Q: What does HSE06, on the structure from r²SCAN+rVV10, of the electrons alone, at long wavelengths give for Hg3GeO4 (P1, triclinic)?
A: The refractive index in HSE06 is 2.190 and the birefringence in HSE06 is 0.482.

Task: estimate the HSE06, on the structure from r²SCANh, of the electrons alone, at long wavelengths result for SrCaLaBiO6 (Pc).
Answer: refractive index in HSE06 1.974 and birefringence in HSE06 0.032

Q: What does HSE06, on the structure from r²SCANh, of the electrons alone, at long wavelengths give for lead titanium oxide (PbTi3O7) (P21/m, monoclinic)?
A: The refractive index in HSE06 is 2.318 and the birefringence in HSE06 is 0.075.

Task: estimate the HSE06, on the structure from r²SCAN0, of the electrons alone, at long wavelengths result for cubic Sc2O3 (Ia-3).
Answer: refractive index in HSE06 1.982 and birefringence in HSE06 0.000
In experiments on it, the refractive index is 1.9943 (single crystal, at 589.3 nm, small-prism refractometry).